Computed values

compound & symmetry & case & theory & remark & result & experiment \\
\hline
Pd₉Ta₂V & #123 & - & SevenNet-l3i5 (machine-learned potential) & - & GH 59.89 GPa; isotropic Young's modulus in the Voigt–Reuss–Hill (VRH) scheme 161.8 GPa; c11 247.1 GPa; c12 145.4 GPa; c13 150.6 GPa; c33 242.0 GPa & - \\
IMgNiP & #25 & - & r2SCAN meta-GGA & - & heat of formation -0.32 eV atom⁻¹ & - \\
Al₂ILiO₆ & #146 & - & r2SCAN meta-GGA & - & effective mass of electrons 0.75 m₀ & - \\
AsFO & #4 & - & DFT-LDA & - & hole effective mass mh* harmonically averaged over directions 1.685 m₀ & - \\
AuTa & #123 & - & r²SCAN+rVV10 & - & V/N 17.1 A^3/atom & - \\
CdMgTe₆Zn₄ & #156 & - & SevenNet-l3i5 (machine-learned potential) & - & c44 14.38 GPa; Poisson's ratio νH in the Hill approximation 0.318; polycrystalline longitudinal sound velocity 3.491 km s⁻¹; polycrystalline transverse sound velocity 1.802 km s⁻¹; Debye characteristic temperature from elastic data 190.2 K & - \\
Co₄Cr₃ & #139 & - & DFT (PBEsol) & doubtful: it relaxed to a cell whose proportions differ from the given one's by over 8% & magnetic moment 0.73 μB per atom & - \\
Al₁₂NiPt & #2 & - & r²SCAN+rVV10 & - & density of states within about 0.4 eV of the Fermi energy 0.326 states/eV per atom & - \\
P₂Ru₂SSe & #2 & P-1 order with 57% unlike pairs & PET-OMAD-S (machine-learned potential) & - & energy difference ΔE with respect to the P1̄ arrangement having 36% dissimilar-atom pairs 3.997 meV per atom & - \\
Fe₂GeSbZr₂ & #122 & spins alternating (001) planes & r2SCAN meta-GGA & - & V/N 18.9 A^3/atom & - \\
Zn2HfSiO6 & R3 & - & HSE06 hybrid DFT & doubtful: it includes the strain energy of another functional's geometry & heat of formation -2.47 eV atom⁻¹ & - \\
Ca₂O₄Ru & #64 & at 12 GPa & HSE06 hybrid DFT & - & magnetic moment 0.29 μB per atom & - \\
Br₆Cs₂KY & #225 & +3.6% biaxial strain in the (001) plane, other dimensions held & r2SCAN meta-GGA & - & strain energy 11.25 meV per atom; mean biaxial stress (tension positive) 1.150 GPa & - \\
MgO₈SiZn₅ & #71 & on the lattice of Zn5CdSiO8 & HSE06 hybrid DFT & - & calculated band-gap energy 3.13 eV & - \\
Co₅Cu & #10 & -1.5% biaxial strain in the (010) plane & MEAM (force field) & - & V/N 11.1 A^3/atom & - \\
Ti5Cu3Ru2 & P3m1 & - & PET-OMat-S (machine-learned potential) & - & V/N 15.2 A^3/atom & - \\
Br₅IrNa₂ & #123 & - & DFT (PBEsol) & - & V/N 30.4 A^3/atom & - \\
AuCu₂Sn₃ & #194 & - & SevenNet-0 (machine-learned potential) & - & GH 16.01 GPa; isotropic Young's modulus in the Voigt–Reuss–Hill (VRH) scheme 44.90 GPa; c11 92.76 GPa; c12 73.95 GPa; c13 61.54 GPa; c33 110.2 GPa & - \\
rock-salt YN & Fm-3m & -0.5% biaxial strain in the (111) plane & RS-DDH & - & calculated minimum direct energy gap 1.261 eV & unstrained YN (Fm-3m): smallest direct gap = 1.45 eV (powder, optical absorption edge) \\
BSSb & #166 & on the lattice of SbBSe & rVV10 & - & calculated band-gap energy 0.00 eV & - \\
B₃W₂ & #44 & - & r²SCAN-L & doubtful: it includes the strain energy of another functional's geometry & heat of formation -0.25 eV atom⁻¹ & - \\
CaMgPH & R-3m & -1% biaxial strain in the (0001) plane & DFT (PBEsol) & - & V/N 17.9 A^3/atom & - \\
Pt4Ag3Sn & I4/mmm & -1.2% biaxial strain in the (110) plane & r2SCAN meta-GGA & - & strain energy 3.493 meV per atom; mean biaxial stress (tension positive) -2.823 GPa & - \\
TiNb2Ge2 & P4/mbm & on the lattice of TiNb2Si2 & r2SCAN meta-GGA & - & average distance from each atom to its closest neighbor 2.541 angstrom; average distance from the Ge site to its 9 nearest neighbors 2.614 angstrom & - \\
CoPt₄Rh & #65 & - & MACE-MPA-0 (machine-learned potential) & - & heat of formation -0.05 eV atom⁻¹ & - \\
Cd₇S₅Se₂ & #12 & - & MACE-MPA-0 (machine-learned potential) & without LO-TO splitting & highest-frequency Γ mode without LO–TO splitting 235 cm^-1 & - \\
Al₄Ca₂Ga₃Pd & #115 & - & r2SCAN meta-GGA & - & density 4.300 g cm⁻³; average distance from each atom to its closest neighbor 2.683 angstrom; cell parameter a 4.213 angstrom; lattice parameter c 10.96 angstrom; average distance from the Pd site to its 4 nearest neighbors 2.534 angstrom & - \\
C₂₂H₄F₈O₂ & #2 & at 2 GPa & HSE06+D3(BJ) & - & calculated band-gap energy 2.45 eV & - \\
BFeY & #129 & at 16 GPa & PBEsol+DMFT & - & largest long-lived d-shell local moment in the paramagnetic state 0.367 Bohr magnetons; largest equal-time local magnetic moment of any d shell 1.745 Bohr magnetons; QP mass enhancement 1.304 & - \\
Mn₈Ta₃Zn & #156 & - & MACE-MPA-0 (machine-learned potential) & - & GH 69.78 GPa; isotropic Young's modulus in the Voigt–Reuss–Hill (VRH) scheme 187.8 GPa; c11 298.3 GPa; c12 161.1 GPa; c13 147.1 GPa; c33 319.8 GPa & - \\
Cd₅HgS₅Te & #156 & - & r2SCAN meta-GGA & - & cell parameter a 4.248 angstrom; lattice parameter c 20.80 angstrom; density 5.369 g cm⁻³; average distance from each atom to its closest neighbor 2.575 angstrom; distance from sulfur to the closest atom in its first coordination shell 2.533 angstrom; maximum distance from S to its first-shell neighbors 2.586 angstrom & - \\
F₆NbPb & #225 & - & DFT-LDA & - & frequency of the lowest Γ-point optical mode (negative values denote imaginary frequencies) -44.20 cm^-1 & - \\